Relaxed structures from a DFT study of Re on In's site in ZnInGaO4 (R3m)

They can include metastable forms and reference structures, such as a clean host or a free molecule. Learned potentials proposed many of the starting structures, and made any amorphous part.

A periodic cell (Ga9In8O36ReZn9, charge +4), relaxed in HSE06 with forces of up to 0.14 eV/Å left:
63
Lattice="-4.966 -8.6013 0 4.966 -8.6013 0 -1.6553 -4.7785 8.5883" pbc="T T T"
Zn -3.28 -5.725 0.081
Zn -1.649 -2.899 0.082
Zn 0.014 -11.477 0.178
O 0.007 -15.255 0.459
O -1.681 -12.441 0.549
O -3.282 -9.574 0.488
O 3.282 -9.582 0.46
O 0.002 -9.528 0.549
O 1.66 -6.694 0.539
O 1.692 -12.446 0.617
O -1.65 -6.689 0.596
O 0.003 -3.829 0.595
O -0.007 -17.198 2.35
Ga -0.006 -15.315 2.389
O 0 -11.468 2.448
Ga -3.331 -9.545 2.406
Ga 3.329 -9.539 2.39
Ga -1.655 -12.424 2.498
Ga 0 -9.557 2.497
Ga 1.676 -6.701 2.511
O -1.617 -14.364 2.606
O 1.612 -14.369 2.623
Ga 1.653 -12.422 2.552
O -3.308 -11.424 2.633
O 3.319 -11.413 2.621
O -1.692 -8.624 2.631
O 1.7 -8.62 2.609
Ga -1.663 -6.704 2.553
O 0.014 -5.742 2.639
Ga 0.008 -3.809 2.552
O -1.614 -12.404 4.448
O 0.001 -9.602 4.448
O 1.627 -12.407 4.475
O -3.597 -9.392 4.545
O -1.356 -17.981 4.558
O -0.004 -15.639 4.557
O -3.237 -15.333 4.56
O -4.972 -12.355 4.561
O -1.717 -6.719 4.561
In -3.268 -11.483 5.443
In -1.621 -8.63 5.445
In -1.669 -14.276 5.463
In 1.667 -14.292 5.487
In -0.006 -11.465 5.533
In 3.279 -11.498 5.489
In 1.597 -8.619 5.459
In 0.005 -5.736 5.592
Re -0.016 -17.192 5.653
O -0.007 -13.466 6.504
O -1.727 -10.471 6.532
O 1.726 -10.461 6.504
O -1.347 -16.421 6.646
O -3.288 -13.349 6.564
O -4.949 -10.175 6.609
O -3.592 -7.828 6.609
O -0.014 -7.68 6.563
O -1.673 -4.767 6.572
Zn -3.3 -13.364 8.539
Zn -0.016 -13.379 8.518
Zn 1.646 -10.499 8.519
Zn -0.008 -7.663 8.538
Zn -1.649 -4.783 8.543
Zn -1.663 -10.509 8.571

A periodic cell (Ga9In8O36ReZn9, charge +3, net moment 1 μB), relaxed in HSE06 with forces of up to 0.32 eV/Å left:
63
Lattice="-4.966 -8.6013 0 4.966 -8.6013 0 -1.6553 -4.7785 8.5883" pbc="T T T"
Zn -1.658 -2.883 0.024
Zn 0.019 -11.469 0.079
Zn -3.278 -5.709 0.066
O 0.016 -15.262 0.443
O -1.66 -12.441 0.548
O -3.286 -9.567 0.512
O 3.293 -9.571 0.492
O 0.005 -9.536 0.55
O 1.682 -12.434 0.609
O -1.65 -6.67 0.585
O 1.659 -6.687 0.551
O -0.001 -3.817 0.579
O 0 -17.196 2.377
Ga 0.001 -15.319 2.366
Ga -3.319 -9.541 2.444
Ga 3.328 -9.537 2.437
Ga -1.64 -12.431 2.497
Ga 1.647 -12.424 2.54
O 0.001 -11.46 2.476
Ga 0.003 -9.551 2.509
Ga 1.676 -6.692 2.521
Ga 0.01 -3.799 2.537
O -1.603 -14.372 2.575
O 1.611 -14.375 2.591
O -3.296 -11.436 2.595
O 3.317 -11.425 2.601
O -1.676 -8.606 2.578
O 1.69 -8.607 2.578
Ga -1.656 -6.692 2.552
O 0.015 -5.723 2.61
O -1.465 -18.018 4.544
O -3.258 -15.294 4.536
O -1.618 -12.441 4.451
O 1.628 -12.441 4.465
O -4.961 -12.335 4.55
O 0.001 -9.572 4.464
O -3.495 -9.423 4.534
O -1.689 -6.693 4.538
O 0.003 -15.642 4.551
In -3.249 -11.479 5.446
In -1.682 -14.307 5.534
In 1.687 -14.316 5.54
In -0.003 -11.469 5.515
In 3.265 -11.485 5.461
In -1.633 -8.609 5.503
In 1.633 -8.603 5.5
Re -0.005 -17.186 5.606
In 0.009 -5.723 5.573
O -0.001 -13.463 6.519
O -1.699 -10.505 6.549
O 1.697 -10.504 6.52
O -1.459 -16.368 6.601
O -3.303 -13.335 6.585
O -4.946 -10.146 6.583
O -3.49 -7.765 6.585
O 0 -7.657 6.579
O -1.654 -4.748 6.573
Zn -0.009 -13.376 8.535
Zn 1.642 -10.505 8.514
Zn -1.645 -4.792 8.542
Zn -3.302 -13.359 8.562
Zn -1.654 -10.502 8.569
Zn 0.002 -7.655 8.553

A periodic cell (Ga9In8O36ReZn9, charge +2, net moment 2 μB), relaxed in HSE06 with forces of up to 0.15 eV/Å left:
63
Lattice="-4.966 -8.6013 0 4.966 -8.6013 0 -1.6553 -4.7785 8.5883" pbc="T T T"
Zn 1.664 -14.311 0
Zn 0.011 -11.475 0.025
Zn 3.293 -11.489 0.002
O 0.015 -15.268 0.5
O -3.285 -9.572 0.536
O 3.298 -9.582 0.5
O 0.008 -9.548 0.55
O -1.66 -12.436 0.55
O 1.669 -12.433 0.594
O -1.673 -6.678 0.574
O 1.658 -6.692 0.559
O -0.018 -3.814 0.574
O 0.006 -17.206 2.397
Ga 0 -15.315 2.453
Ga -1.647 -12.432 2.513
Ga 1.648 -12.419 2.537
O -0.002 -11.467 2.491
Ga -3.313 -9.555 2.484
Ga 0.011 -9.56 2.513
Ga 3.332 -9.544 2.454
Ga -1.667 -6.693 2.541
Ga 1.664 -6.695 2.531
Ga -0.003 -3.81 2.541
O -1.624 -14.359 2.562
O 1.622 -14.353 2.599
O -3.306 -11.458 2.573
O 3.31 -11.43 2.597
O -1.661 -8.61 2.572
O 1.691 -8.616 2.564
O -0.003 -5.732 2.564
O -1.466 -18.005 4.527
O -0.04 -15.531 4.526
O -3.303 -15.295 4.512
O -4.977 -12.383 4.529
O -1.633 -12.434 4.472
O 1.645 -12.417 4.479
O 0.019 -9.571 4.472
O -3.446 -9.478 4.514
O -1.696 -6.701 4.529
In -1.672 -14.329 5.535
In 1.661 -14.315 5.513
In -3.279 -11.477 5.499
In 0.001 -11.468 5.537
In 3.296 -11.482 5.515
In -1.631 -8.624 5.5
In 1.642 -8.589 5.534
Re 0.002 -17.203 5.553
In -0.002 -5.732 5.57
O 0.015 -13.43 6.549
O 1.706 -10.498 6.549
O -1.517 -16.325 6.571
O -3.308 -13.358 6.595
O -1.671 -10.503 6.578
O -4.923 -10.272 6.557
O -3.497 -7.802 6.558
O -0.016 -7.657 6.595
O -1.665 -4.772 6.593
Zn -0.003 -13.379 8.546
Zn 1.653 -10.511 8.547
Zn -6.607 -13.388 8.573
Zn -3.304 -13.37 8.573
Zn -1.662 -10.509 8.584
Zn -0.005 -7.657 8.572

A periodic cell (Ga9In8O36ReZn9, charge +1, net moment 3 μB), relaxed in HSE06 with forces of up to 0.12 eV/Å left:
63
Lattice="-4.966 -8.6013 0 4.966 -8.6013 0 -1.6553 -4.7785 8.5883" pbc="T T T"
Zn 0.017 -11.479 0
O 0.012 -15.27 0.53
O -3.298 -9.565 0.544
O 3.298 -9.579 0.53
O -1.655 -12.426 0.553
O 1.67 -12.433 0.579
O 0.002 -9.558 0.552
O -1.671 -6.686 0.566
O 1.66 -6.694 0.561
O -0.011 -3.812 0.566
O 0 -17.202 2.43
Ga 0.004 -15.304 2.499
O -1.634 -14.344 2.547
Ga -1.648 -12.423 2.519
Ga 1.657 -12.425 2.534
O 0.005 -11.47 2.498
Ga -3.32 -9.551 2.502
Ga 0.003 -9.563 2.519
Ga 3.324 -9.553 2.499
O 1.674 -8.615 2.548
Ga -1.66 -6.693 2.535
Ga 1.664 -6.695 2.53
O 0.004 -5.736 2.526
Ga 0.001 -3.817 2.535
O 1.641 -14.346 2.57
O -3.306 -11.454 2.553
O 3.313 -11.45 2.569
O -1.664 -8.612 2.552
O -1.536 -18.086 4.515
O -0.003 -15.43 4.514
O -3.3 -15.297 4.498
O -4.962 -12.417 4.502
O -1.645 -12.421 4.475
O 1.65 -12.42 4.483
O 0.002 -9.567 4.476
O -3.428 -9.489 4.514
O -1.659 -6.697 4.502
Re -0.001 -17.202 5.54
In -1.656 -14.331 5.528
In 1.658 -14.331 5.527
In -3.301 -11.472 5.526
In -0.001 -11.467 5.549
In 3.308 -11.472 5.528
In -1.646 -8.607 5.527
In 1.652 -8.602 5.527
In 0.001 -5.734 5.561
O -1.537 -16.314 6.561
O -3.303 -13.374 6.597
O -0.001 -13.399 6.575
O -1.673 -10.501 6.59
O 1.672 -10.5 6.576
O -4.96 -10.378 6.551
O -3.424 -7.716 6.551
O 0 -7.654 6.597
O -1.661 -4.774 6.599
Zn 0.005 -19.098 8.559
Zn -3.308 -13.377 8.573
Zn -0.001 -13.383 8.559
Zn -1.66 -10.511 8.586
Zn 1.656 -10.511 8.56
Zn -3.323 -7.659 8.56
Zn -0.002 -7.65 8.573
Zn -1.655 -4.779 8.583

A periodic cell (Ga9In8O36ReZn9), relaxed in HSE06 with forces of up to 0.12 eV/Å left:
63
Lattice="-4.966 -8.6013 0 4.966 -8.6013 0 -1.6553 -4.7785 8.5883" pbc="T T T"
Zn -4.962 -8.604 0.023
Zn -0.009 -5.729 0.015
O 0.015 -15.268 0.554
O -1.657 -12.426 0.568
O 1.667 -12.432 0.595
O -3.291 -9.569 0.574
O 0 -9.555 0.567
O 3.297 -9.582 0.555
O -1.681 -6.683 0.577
O 1.66 -6.693 0.576
O -0.018 -3.804 0.577
O 0.004 -17.204 2.426
Ga 0 -15.308 2.535
O -1.639 -14.344 2.546
Ga -1.649 -12.426 2.535
Ga 1.652 -12.422 2.547
O 0 -11.468 2.503
Ga 0.006 -9.56 2.535
Ga 3.325 -9.548 2.537
O 1.671 -8.61 2.547
Ga -1.666 -6.687 2.544
Ga 1.655 -6.689 2.541
O -0.008 -5.729 2.505
Ga -0.007 -3.813 2.544
O 1.634 -14.343 2.584
O -3.307 -11.463 2.558
O 3.306 -11.446 2.583
Ga -3.317 -9.553 2.551
O -1.657 -8.605 2.556
O -1.571 -18.077 4.533
O -0.028 -15.407 4.533
O -3.338 -15.274 4.483
O -4.974 -12.428 4.497
O -1.638 -12.426 4.487
O 1.65 -12.421 4.491
O 0.01 -9.572 4.487
O -3.369 -9.52 4.526
O -1.655 -6.679 4.497
In 1.653 -14.342 5.543
In -3.295 -11.466 5.54
In 3.314 -11.462 5.542
In -1.648 -8.614 5.542
Re 0.006 -17.205 5.577
In -1.663 -14.342 5.553
In 0.007 -11.472 5.575
In 1.657 -8.591 5.552
In -0.009 -5.729 5.58
O -1.612 -16.272 6.583
O -3.312 -13.372 6.614
O 0.013 -13.394 6.603
O -1.638 -10.522 6.625
O 1.674 -10.516 6.604
O -4.942 -10.427 6.558
O -3.369 -7.707 6.559
O -0.005 -7.646 6.615
O -1.662 -4.772 6.625
Zn 1.634 -16.258 8.55
Zn -0.002 -19.09 8.55
Zn -1.639 -16.257 8.578
Zn -3.311 -13.375 8.587
Zn 0.002 -13.384 8.578
Zn 1.66 -10.514 8.579
Zn -0.004 -7.648 8.587

A periodic cell (Ga9In8O36ReZn9, net moment 2 μB), relaxed in HSE06 with forces of up to 0.23 eV/Å left:
63
Lattice="-4.966 -8.6013 0 4.966 -8.6013 0 -1.6553 -4.7785 8.5883" pbc="T T T"
Zn 0.017 -11.479 0.009
Zn -4.964 -8.603 0.005
Zn -0.007 -5.731 0.016
O 0.013 -15.272 0.537
O 3.3 -9.579 0.538
O -1.654 -12.425 0.564
O 1.668 -12.432 0.595
O -3.297 -9.565 0.553
O 0.001 -9.559 0.563
O -1.675 -6.686 0.578
O 1.659 -6.693 0.577
O -0.013 -3.808 0.578
O -0.003 -17.2 2.437
Ga 0.002 -15.302 2.51
Ga -1.648 -12.422 2.534
O 0.001 -11.468 2.516
Ga -3.322 -9.55 2.515
Ga 0.002 -9.563 2.534
Ga 3.322 -9.552 2.511
Ga -1.665 -6.69 2.55
Ga 1.662 -6.693 2.546
O -0.003 -5.732 2.527
Ga -0.004 -3.813 2.55
O -1.634 -14.342 2.553
O 1.634 -14.343 2.587
Ga 1.652 -12.422 2.554
O -3.307 -11.453 2.562
O 3.307 -11.445 2.586
O -1.666 -8.611 2.56
O 1.672 -8.616 2.554
O -1.532 -18.078 4.524
O -0.007 -15.437 4.524
O -3.304 -15.294 4.507
O -4.964 -12.416 4.515
O -1.65 -12.421 4.494
O 1.649 -12.42 4.504
O 0 -9.562 4.493
O -3.433 -9.485 4.516
O -1.661 -6.695 4.515
In -1.652 -14.335 5.548
In 1.654 -14.337 5.547
In -3.305 -11.465 5.548
In 3.311 -11.465 5.547
In -1.654 -8.607 5.548
In 1.656 -8.603 5.547
Re 0.006 -17.204 5.558
In -0.002 -11.466 5.576
In 0 -5.734 5.577
O -1.531 -16.318 6.578
O -3.3 -13.373 6.609
O 0.002 -13.401 6.593
O -1.671 -10.502 6.611
O 1.676 -10.501 6.594
O -4.959 -10.372 6.57
O -3.428 -7.72 6.57
O 0.001 -7.657 6.61
O -1.661 -4.774 6.611
Zn 0.003 -19.095 8.573
Zn 1.64 -16.259 8.573
Zn -3.31 -13.376 8.587
Zn -0.001 -13.38 8.576
Zn 1.655 -10.512 8.576
Zn -0.003 -7.649 8.587

A periodic cell (Ga9In8O36ReZn9, charge +4), relaxed in DD-RSH-CAM with forces of up to 0.15 eV/Å left:
63
Lattice="-4.966 -8.6013 0 4.966 -8.6013 0 -1.6553 -4.7785 8.5883" pbc="T T T"
Zn -3.28 -5.72 0.094
Zn -1.653 -2.901 0.095
Zn 0.015 -11.477 0.195
O 0.006 -15.255 0.471
O -3.285 -9.572 0.499
O 3.282 -9.581 0.472
O -1.679 -12.442 0.564
O 1.689 -12.444 0.636
O 0.004 -9.528 0.564
O -1.65 -6.687 0.609
O 1.661 -6.694 0.552
O 0.001 -3.83 0.608
O -0.006 -17.198 2.352
Ga -0.007 -15.32 2.388
Ga -3.334 -9.543 2.408
Ga 3.333 -9.535 2.389
Ga -1.659 -12.424 2.5
O -0.003 -11.466 2.452
Ga -0.002 -9.554 2.5
Ga 1.678 -6.703 2.514
O -1.615 -14.367 2.604
O 1.61 -14.373 2.613
Ga 1.651 -12.421 2.555
O -3.31 -11.421 2.625
O 3.321 -11.409 2.611
O -1.696 -8.624 2.624
O 1.703 -8.621 2.607
Ga -1.662 -6.706 2.557
O 0.016 -5.743 2.642
Ga 0.011 -3.808 2.557
O -1.62 -12.403 4.441
O -0.002 -9.598 4.441
O 1.629 -12.408 4.466
O -1.352 -17.98 4.569
O -0.003 -15.644 4.569
O -3.234 -15.334 4.562
O -4.971 -12.354 4.559
O -3.593 -9.394 4.56
O -1.718 -6.721 4.559
In -3.266 -11.487 5.441
In -1.617 -8.63 5.443
In -1.674 -14.265 5.454
In 1.672 -14.285 5.48
In -0.006 -11.464 5.511
In 3.276 -11.506 5.481
In 1.585 -8.62 5.451
In 0.004 -5.736 5.587
Re -0.016 -17.192 5.659
O -0.007 -13.463 6.484
O -1.72 -10.475 6.513
O 1.723 -10.463 6.484
O -1.334 -16.429 6.633
O -3.29 -13.35 6.556
O -4.949 -10.171 6.595
O -3.595 -7.831 6.594
O -0.014 -7.677 6.555
O -1.672 -4.767 6.561
Zn -3.3 -13.363 8.544
Zn -0.016 -13.38 8.517
Zn 1.647 -10.499 8.517
Zn -0.008 -7.663 8.543
Zn -1.65 -4.782 8.544
Zn -1.662 -10.509 8.576

A periodic cell (Ga9In8O36ReZn9, charge +3, net moment 1 μB), relaxed in DD-RSH-CAM with forces of up to 0.21 eV/Å left:
63
Lattice="-4.966 -8.6013 0 4.966 -8.6013 0 -1.6553 -4.7785 8.5883" pbc="T T T"
Zn -1.659 -2.883 0.037
Zn 0.018 -11.47 0.095
Zn -3.274 -5.705 0.101
O 0.016 -15.264 0.443
O -3.289 -9.567 0.524
O 3.296 -9.569 0.504
O -1.66 -12.444 0.561
O 1.68 -12.428 0.624
O 0.006 -9.537 0.56
O -1.645 -6.669 0.597
O 1.661 -6.687 0.562
O -0.001 -3.818 0.59
Ga -0.002 -15.323 2.349
O 0.001 -17.196 2.38
Ga 3.33 -9.535 2.444
Ga -1.641 -12.435 2.501
Ga 1.644 -12.422 2.544
O -0.002 -11.46 2.479
Ga 0.002 -9.55 2.512
Ga -3.32 -9.541 2.452
Ga 1.678 -6.692 2.526
Ga 0.011 -3.799 2.539
O -1.599 -14.377 2.572
O 1.607 -14.379 2.566
O -3.297 -11.437 2.592
O 3.317 -11.424 2.598
O -1.676 -8.606 2.568
O 1.691 -8.607 2.575
Ga -1.654 -6.694 2.558
O 0.016 -5.722 2.612
O -1.62 -12.447 4.448
O -1.469 -18.023 4.549
O -3.257 -15.294 4.535
O 1.627 -12.45 4.459
O -4.962 -12.331 4.549
O -0.002 -9.569 4.459
O -3.488 -9.428 4.537
O -1.693 -6.692 4.533
O 0.009 -15.673 4.555
In -3.244 -11.476 5.431
In 3.257 -11.484 5.441
In -1.69 -14.304 5.543
In -0.005 -11.471 5.501
In -1.635 -8.609 5.501
In 1.631 -8.604 5.49
Re -0.007 -17.184 5.605
In 1.691 -14.317 5.551
In 0.009 -5.722 5.562
O -0.002 -13.463 6.507
O -1.693 -10.507 6.534
O 1.691 -10.506 6.502
O -1.457 -16.363 6.586
O -3.308 -13.331 6.576
O -4.938 -10.106 6.579
O -3.492 -7.758 6.574
O -0.001 -7.656 6.568
O -1.651 -4.746 6.56
Zn -0.007 -13.378 8.545
Zn 1.641 -10.505 8.509
Zn -1.643 -4.794 8.541
Zn -3.303 -13.358 8.572
Zn -1.651 -10.504 8.574
Zn 0.003 -7.654 8.559

A periodic cell (Ga9In8O36ReZn9, charge +2, net moment 2 μB), relaxed in DD-RSH-CAM with forces of up to 0.16 eV/Å left:
63
Lattice="-4.966 -8.6013 0 4.966 -8.6013 0 -1.6553 -4.7785 8.5883" pbc="T T T"
Zn 1.665 -14.308 0.01
Zn 0.013 -11.476 0.035
Zn 3.291 -11.491 0.011
Zn -0.006 -5.731 0
O 0.015 -15.269 0.511
O -3.286 -9.571 0.546
O 3.298 -9.581 0.511
O -1.66 -12.436 0.563
O 1.669 -12.433 0.609
O 0.008 -9.548 0.562
O -1.672 -6.679 0.586
O 1.659 -6.693 0.57
O -0.017 -3.814 0.586
O 0.006 -17.205 2.398
Ga 0 -15.317 2.455
Ga -1.647 -12.431 2.517
Ga 1.648 -12.419 2.543
O -0.002 -11.467 2.495
Ga -3.315 -9.554 2.485
Ga 0.01 -9.56 2.517
Ga 3.334 -9.544 2.456
Ga -1.667 -6.694 2.546
Ga 1.665 -6.695 2.535
Ga -0.002 -3.81 2.546
O -1.623 -14.359 2.56
O 1.621 -14.354 2.597
O -3.306 -11.457 2.571
O 3.31 -11.429 2.595
O -1.662 -8.61 2.57
O 1.692 -8.617 2.562
O -0.003 -5.732 2.565
O -1.464 -18.004 4.526
O -0.039 -15.534 4.526
O -3.301 -15.297 4.512
O -4.976 -12.382 4.53
O -1.635 -12.434 4.471
O 1.646 -12.418 4.478
O 0.019 -9.569 4.471
O -3.447 -9.478 4.513
O -1.696 -6.702 4.53
Re 0.002 -17.203 5.548
In -1.672 -14.329 5.528
In 1.662 -14.313 5.506
In -3.278 -11.477 5.492
In -0.001 -11.467 5.525
In 3.295 -11.483 5.507
In -1.631 -8.625 5.493
In 1.641 -8.59 5.527
In -0.001 -5.733 5.563
O 0.014 -13.428 6.534
O 1.704 -10.498 6.535
O -4.924 -10.268 6.546
O -3.502 -7.803 6.546
O -1.515 -16.326 6.56
O -3.307 -13.359 6.584
O -1.672 -10.503 6.564
O -0.015 -7.657 6.584
O -1.664 -4.772 6.581
Zn -0.003 -13.38 8.548
Zn 1.654 -10.51 8.549
Zn -6.608 -13.388 8.577
Zn -3.303 -13.371 8.577
Zn -0.004 -7.657 8.576

A periodic cell (Ga9In8O36ReZn9, charge +1, net moment 3 μB), relaxed in DD-RSH-CAM with forces of up to 0.12 eV/Å left:
63
Lattice="-4.966 -8.6013 0 4.966 -8.6013 0 -1.6553 -4.7785 8.5883" pbc="T T T"
Zn 0.018 -11.479 0.008
Zn -0.004 -5.732 0.002
O 0.012 -15.271 0.541
O 3.299 -9.578 0.541
O -1.654 -12.426 0.564
O 1.669 -12.433 0.591
O -3.298 -9.564 0.555
O 0.002 -9.557 0.564
O -1.67 -6.686 0.577
O 1.661 -6.694 0.572
O -0.01 -3.813 0.577
O 0 -17.202 2.433
Ga 0.004 -15.305 2.502
O -1.634 -14.345 2.545
Ga -1.648 -12.424 2.523
Ga 1.657 -12.425 2.538
O 0.004 -11.47 2.501
Ga -3.32 -9.551 2.504
Ga 0.003 -9.563 2.523
Ga 3.325 -9.553 2.502
O 1.674 -8.615 2.546
Ga -1.66 -6.693 2.539
Ga 1.665 -6.695 2.534
O 0.004 -5.736 2.527
Ga 0.001 -3.816 2.539
O 1.641 -14.346 2.568
O -3.306 -11.454 2.551
O 3.313 -11.45 2.566
O -1.665 -8.612 2.55
O -1.537 -18.087 4.513
O -0.003 -15.429 4.513
O -3.298 -15.298 4.497
O -4.962 -12.415 4.502
O -1.647 -12.422 4.474
O 1.651 -12.421 4.482
O 0.002 -9.565 4.475
O -3.427 -9.49 4.512
O -1.661 -6.697 4.502
Re -0.001 -17.202 5.534
In -1.656 -14.331 5.521
In 1.658 -14.33 5.521
In -3.301 -11.472 5.52
In -0.001 -11.467 5.538
In 3.308 -11.472 5.522
In -1.647 -8.607 5.52
In 1.652 -8.603 5.521
In 0.002 -5.734 5.553
O -4.96 -10.379 6.541
O -3.424 -7.716 6.541
O -1.537 -16.314 6.55
O -3.303 -13.374 6.586
O -0.002 -13.398 6.563
O -1.673 -10.502 6.577
O 1.671 -10.5 6.563
O 0 -7.653 6.586
O -1.66 -4.775 6.588
Zn 0.005 -19.096 8.566
Zn 1.642 -16.26 8.566
Zn -3.308 -13.377 8.577
Zn -0.001 -13.383 8.562
Zn 1.657 -10.51 8.563
Zn -0.001 -7.649 8.577
Zn -1.655 -4.779 8.587

A periodic cell (Ga9In8O36ReZn9), relaxed in DD-RSH-CAM with forces of up to 0.15 eV/Å left:
63
Lattice="-4.966 -8.6013 0 4.966 -8.6013 0 -1.6553 -4.7785 8.5883" pbc="T T T"
Zn -4.964 -8.603 0.025
Zn -1.656 -8.599 0.003
Zn -0.005 -5.731 0.018
Zn 1.654 -2.867 0.002
O 0.012 -15.272 0.568
O -1.658 -12.428 0.583
O 1.664 -12.43 0.602
O -3.296 -9.566 0.584
O 0.002 -9.554 0.582
O 3.299 -9.577 0.569
O -1.677 -6.684 0.585
O 1.661 -6.694 0.588
O -0.015 -3.807 0.585
O 0.003 -17.205 2.444
Ga 0.002 -15.304 2.542
O -1.64 -14.344 2.543
Ga -1.651 -12.426 2.541
O -3.309 -11.467 2.55
O 0.001 -11.469 2.515
Ga 0.004 -9.559 2.541
Ga 3.322 -9.552 2.543
O -1.655 -8.602 2.548
O 1.669 -8.609 2.542
Ga -1.661 -6.687 2.546
Ga 1.656 -6.69 2.545
O -0.005 -5.73 2.505
Ga -0.005 -3.817 2.546
O 1.641 -14.342 2.573
Ga 1.654 -12.423 2.55
O 3.31 -11.452 2.572
Ga -3.313 -9.555 2.554
O -1.592 -18.096 4.526
O -0.02 -15.382 4.527
O -3.328 -15.28 4.483
O -4.972 -12.428 4.495
O -1.642 -12.428 4.489
O 1.651 -12.422 4.493
O 0.009 -9.566 4.489
O -3.352 -9.53 4.516
O -1.652 -6.681 4.495
In -1.661 -14.345 5.55
In 1.654 -14.343 5.54
In -3.3 -11.466 5.536
In 3.315 -11.461 5.539
In -1.651 -8.611 5.538
In 1.661 -8.592 5.549
Re 0 -17.203 5.569
In 0.001 -11.469 5.568
In -0.002 -5.731 5.565
O -1.639 -16.258 6.582
O -3.311 -13.371 6.603
O 0.009 -13.391 6.592
O -1.649 -10.516 6.612
O 1.668 -10.516 6.593
O -4.946 -10.445 6.551
O -3.353 -7.694 6.552
O -0.005 -7.646 6.602
O -1.658 -4.775 6.608
Zn -3.306 -19.115 8.583
Zn -0.004 -19.094 8.556
Zn -1.646 -16.253 8.581
Zn 1.636 -16.254 8.555
Zn 0.002 -13.384 8.583

A periodic cell (Ga9In8O36ReZn9, net moment 2 μB), relaxed in DD-RSH-CAM with forces of up to 0.19 eV/Å left:
63
Lattice="-4.966 -8.6013 0 4.966 -8.6013 0 -1.6553 -4.7785 8.5883" pbc="T T T"
Zn 1.659 -14.316 0.002
Zn -3.313 -11.471 0.009
Zn 0.016 -11.478 0.004
Zn 3.296 -11.481 0
Zn -4.965 -8.602 0.008
Zn -1.654 -8.599 0.009
Zn -0.003 -5.733 0.01
O 0.009 -15.274 0.55
O -1.649 -12.425 0.578
O 1.661 -12.427 0.604
O -3.302 -9.563 0.564
O 0.004 -9.563 0.577
O 3.3 -9.575 0.55
O -1.665 -6.683 0.587
O 1.657 -6.691 0.586
O -0.012 -3.818 0.588
O -0.003 -17.201 2.447
Ga 0.001 -15.305 2.516
Ga -1.649 -12.422 2.537
O -3.309 -11.451 2.548
O 0.001 -11.469 2.538
Ga 0.002 -9.563 2.537
Ga 3.323 -9.55 2.516
Ga -3.324 -9.549 2.516
O -1.669 -8.611 2.548
Ga 1.661 -6.693 2.548
O 0 -5.733 2.55
O -1.636 -14.344 2.552
O 1.636 -14.345 2.563
Ga 1.653 -12.422 2.554
O 3.31 -11.446 2.565
O 1.673 -8.614 2.55
Ga -1.662 -6.691 2.555
Ga -0.003 -3.815 2.554
O -1.538 -18.088 4.523
O -0.001 -15.426 4.524
O -3.3 -15.298 4.509
O -4.965 -12.408 4.515
O -1.655 -12.424 4.489
O 1.656 -12.425 4.495
O 0.001 -9.556 4.488
O -3.43 -9.487 4.522
O -1.668 -6.698 4.515
In -1.656 -14.335 5.543
In 1.657 -14.331 5.549
In -3.302 -11.471 5.549
In 0 -11.468 5.545
In 3.308 -11.471 5.549
In -1.648 -8.606 5.549
In 1.655 -8.6 5.543
Re -0.004 -17.199 5.553
In 0.002 -5.734 5.568
O -1.542 -16.311 6.568
O -3.304 -13.376 6.605
O 0 -13.398 6.579
O -1.668 -10.504 6.591
O 1.672 -10.502 6.578
O -4.958 -10.375 6.559
O -3.426 -7.72 6.559
O 0 -7.651 6.606
O -1.656 -4.777 6.603
Zn -0.001 -13.38 8.578
Zn 1.654 -10.511 8.578
